Calculated properties

compound  space group  case  theory  cell volume per atom [Å3/atom]  experiment
titanium dioxide (anatase)  -  +2.4% biaxial strain in the (001) plane  PBEsol  12  unstrained TiO2 (I41/amd): volume = 11.35 Å³/atom (298 K, diffraction)
tetragonal FePtNi₃  I4mm, tetragonal  -1% biaxial strain in the (001) plane  PET-OMat-S (machine-learned potential)  12  -
BaHfN2  R3m  +1.2% biaxial strain in the (0001) plane  PBEsol  20  -
cubic MnPtP  F4̄3m, cubic  -  PET-OMat-S (machine-learned potential)  17  -